DFT results

Formula  Symmetry  Case  Method  Remark  Result  experimental value
orthorhombic TiV$_{2}$WN$_{4}$  No. 25  +1.6% equibiaxial strain in (001)  PBE  -  energy relative to the unstrained cell 10.86 meV/atom; mean in-plane stress, positive in tension 11.55 GPa  -
rhombohedral SiGe  No. 166  -1.5% (11-20) biaxial strain, out-of-plane dimension fixed  PBE  -  energy relative to the unstrained cell 6.115 meV/atom; mean in-plane stress, positive in tension -3.021 GPa  -
ZnSiCl$_{6}$  -  sheet  HSE06@PBE  -  ionization energy 8.54 eV  -
CsCl-type ScRu  -  4 GPa  PBEsol  -  lattice constant a 3.144 Å; density 7.803 g/cm³; mean distance to the nearest neighbour 2.723 Å; shortest distance from Ru to its first shell of neighbours 2.723 Å; longest distance from Ru to its first shell of neighbours 2.723 Å; change in volume -2.394 %  ScRu (B2, Pm-3m) at ambient pressure: density = 7.4 g/cm³; ScRu (CsCl type, Pm-3m) at ambient pressure: a = 3.203 Å
orthorhombic NbVN$_{2}$  No. 51  +1% equibiaxial strain in (010)  rev-vdW-DF2  -  density of states within about 0.2 eV of the Fermi level 0.306 states/eV per atom  -
orthorhombic MnFe$_{2}$  No. 69  -  PET-OMat-S (machine-learned potential)  -  bulk modulus 169 GPa  -
tetragonal PbTiO3  P4mm  +3.6% biaxial strain in the (100) plane, other dimensions held  PBEsol  -  energy relative to the unstrained cell 18.08 meV/atom; mean in-plane stress, positive in tension 6.101 GPa  -
orthorhombic GeZrO$_{4}$  No. 65  +1% axial strain in the [010] direction  PBEsol  -  volume 11.2 Å³ per atom  unstrained GeZrO4 (I41/a): volume = 10.41 Å³/atom (diffraction)
monoclinic S (sulfur)  No. 12  -  MS2  doubtful  density of states within about 0.2 eV of the Fermi level 0.323 states/eV per atom  -
rhombohedral TiPS$_{3}$  No. 148  -2% equibiaxial strain in (0001)  PBE+D3(BJ)  -  magnetic moment 0.13 μB per atom  -
SnGeO2  P4/nmm  +4.5% biaxial strain in the (001) plane  r2SCAN+rVV10  -  computed smallest direct gap 2.063 eV  -
Fe2HgCd  Fm-3m  -  MACE-MPA-0 (machine-learned potential)  not the ground state  volume 16.5 Å³ per atom  -